Q: What does r2SCAN+D4 give for Li2O (Pnma)?
A: The static dielectric constant κ is 13.
Experimentally, Li2O (Fm-3m) has a static permittivity of 8.8 (polycrystal, 298 K).

Q: What does r2SCAN meta-GGA give for LiNbO3-type ZnTiO3 (R3c) (-1.6% uniaxial strain along [1-100])?
A: The static dielectric constant κ is 32.
Measurements on unstrained ZnTiO3 (R-3) find a static permittivity of 19 (ceramic, at 10 GHz).

Q: What does r2SCAN meta-GGA give for orthorhombic Na2AgAuF8 (No. 69)?
A: The static dielectric constant κ is 5.

Task: estimate the r2SCAN meta-GGA result for monoclinic bismuth selenide (Bi2Se3) (No. 11).
Answer: static dielectric constant κ 59
As measured, Bi2Se3 (rhombohedral tetradymite, R-3m) has a static permittivity of 113 (in the basal plane).

Q: What does DFT (PBEsol) give for tetragonal NaCuC2 (No. 123) (biaxial ε∥ = +2%, (110) plane) (remark: doubtful)?
A: The static dielectric constant κ is 7.

Task: estimate the r2SCAN meta-GGA result for Y2Cu2Te3S (Cm) (remark: doubtful).
Answer: static dielectric constant κ 17

Q: What does r2SCAN meta-GGA give for rhombohedral RbYIn2I6 (No. 146)?
A: The static dielectric constant κ is 12.

Task: estimate the r2SCAN meta-GGA result for tetragonal BaLuF5 (No. 123).
Answer: static dielectric constant κ 12

Q: What does DFT (PBEsol) give for monoclinic Al4TiO8 (No. 12)?
A: The static dielectric constant κ is 27.

Task: estimate the r2SCAN meta-GGA result for CsRbTeF6 (P3) (+1% biaxial strain in the (0001) plane, other dimensions held).
Answer: static dielectric constant κ 9

Task: estimate the DFT (PBEsol) result for RbScTe2 (R-3m) (remark: doubtful).
Answer: static dielectric constant κ 16

Q: What does DFT (PBEsol) give for monoclinic LiAl2S3I (No. 8)?
A: The static dielectric constant κ is 7.

Task: estimate the r2SCAN meta-GGA result for CdP2 (Pna21).
Answer: static dielectric constant κ 11

Task: estimate the r2SCAN meta-GGA result for monoclinic SrPdO3 (No. 12).
Answer: static dielectric constant κ 16

Q: What does DFT (PBEsol) give for cubic Fr2NaInF6 (No. 225)?
A: The static dielectric constant κ is 8.

Q: What does DFT (PBEsol) give for trigonal zinc selenide (ZnSe) (No. 156) (remark: doubtful)?
A: The static dielectric constant κ is 10.
When ZnSe (F-43m) is measured, the static permittivity is 8.66.